Computed values

crystal	symmetry	method	a [Å]	lattice constant b [Å]	lattice constant c [Å]	lab value
Sr2Bi2O5	Pnma	rev-vdW-DF2	14.354	6.204	7.662	a = 14.293, b = 6.172, c = 7.651 Å (XRD, on the paper's own axes)